compound & space group & system & functional & result & experiment \\
\hline
La$_7$O$_7$(O$_2$)$_4$ & Cm & - & DFT-r2SCAN & incompressibility 104 GPa & - \\
SrSF & Cmce & - & a learned potential, on slabs that it relaxed and DFT didn't & average surface energy of the equilibrium crystal shape from slabs relaxed with a machine-learned potential rather than DFT 0.65 J m-2; area fraction of the dominant facet family in the Wulff shape (MLIP-relaxed slabs, no DFT relaxation) 56 %; equilibrium morphology flatness from MLFF-optimised slabs without DFT re-optimisation 1.06; Wulff shape elongation (MLIP-relaxed slabs, no DFT relaxation) 1; Wulff shape sphericity (MLIP-relaxed slabs, no DFT relaxation) 0.94 & - \\
CuSiO$_3$ & P4/mbm & - & r2SCAN+U+rVV10 & V/N 13.6 A^3/atom & CuSiO3 (R-3): volume 15.50 Å³/atom (diffraction) \\
K$_{10}$Na$_8$Ge$_{16}$O & P1 & - & DFT-HSE06 & heat of formation -0.26 eV per atom & - \\
Y$_2$O$_3$ & Pn$\bar{3}$m & - & DFT-r2SCAN & net magnetic moment μ 0.00 μ_B/atom & - \\
MgAl3As3Te & P3m1 & (11-21) surface & r2SCAN+rVV10 & surface energy γ 0.77 J m-2 & - \\
LiCu3 & I4/mmm & (100) surface & DFT-r2SCAN & surface energy γ 1.29 J m-2 & - \\
ZnAlSbTe & R3m & - & DFT-r2SCAN & mass density 4.88 g/cm^3; energy above the convex hull of competing phases 9 meV per atom; cohesive energy of the solid 2.88 eV per atom & - \\
SrCu2MnN2 & P4/nmm & - & DFT-r2SCAN & mass density 6.01 g/cm^3; energy above the convex hull of competing phases 168 meV per atom; cohesive energy of the solid 4.12 eV per atom; DOS at E$_F$ 0.30 per eV per atom & - \\
ordered In$_{0.25}$Ga$_{0.75}$Sb$_{0.5}$As$_{0.5}$ & P2$_1$ & - & r2SCAN+rVV10 & incompressibility 61 GPa & - \\
YbGa$_3$ & P6$_3$/mmc & - & DFT-r2SCAN & modulus of rigidity 20 GPa; modulus of elasticity in tension 54 GPa & - \\
RbY$_{20}$Ge$_{18}$Te$_2$ & Cmmm & - & DFT-r2SCAN & weighted surface energy γ̄ (Wulff shape) 0.35 J m-2; surface area fraction of the dominant form on the equilibrium crystal shape 75 %; particle flatness (Wulff model) 5.33; elongation of the Wulff shape 1.18; equilibrium morphology sphericity 0.57; formation energy of a 5 nm nanoparticle -0.897 eV per atom & - \\
HfZrFe2Ru2Si2 & P-4m2 & - & DFT-r2SCAN & heat of formation -0.52 eV per atom & - \\
Y$_2$OsPtAl$_2$ & Pmc2$_1$ & (010) surface & DFT-r2SCAN & surface energy γ 1.50 J m-2 & - \\
Bi$_2$Sc$_6$N$_3$S$_2$ & P$\bar{3}$m1 & - & DFT-r2SCAN & V/N 17.4 A^3/atom & - \\
Ag$_{10}$Si$_4$O$_{13}$ & P$\bar{1}$ & - & DFT-HSE06 & calculated direct band gap 1.69 eV & - \\